Computed values

DFT-r2SCAN run on Gd₂NCl₃ (P1̄, #2) finished: mass density = 5.01 g cm⁻³, decomposition energy (negative if stable) = 9 meV/atom, cohesive energy per atom = 5.20 eV per atom
DFT-r2SCAN run on BaMn2P2 (I4/mmm), interstitial H (remark: may include the filling of a band) finished: H binding energy (one added atom) = -0.97 eV
DFT-r2SCAN run on Bi₂NiNb₄ (I4/mcm, #140) finished: bulk modulus = 114 GPa
DFT-r2SCAN run on NaTa3O8 (Ibam) finished: bulk modulus = 216 GPa
DFT-HSE06 run on Bi₁₂SiO₂₀ (I23, #197) finished: calculated band gap = 3.61 eV [measured: band gap = 3.25 eV (single crystal, spectroscopic ellipsometry)]
DFT-r2SCAN run on VP₄ (C2/c, #15), He in an interstitial position (Heᵢ) finished: He binding energy (one added atom) = -1.58 eV, effective volume of one added helium atom = 8.6 Å3, ΔM_tot of the cell on adding one He atom = 0.00 μB
r2SCAN+U run on Ti₂CrO₅ (P1̄, #2) finished: volume = 10.6 Å³ per atom [measured: Ti2CrO5 (C2/c): volume = 10.37 Å³/atom (diffraction)]
DFT-r2SCAN run on CaBa₂C₆O₆N₆ (R3̄, #148) finished: shear modulus G = 25 GPa, elastic modulus (E) = 65 GPa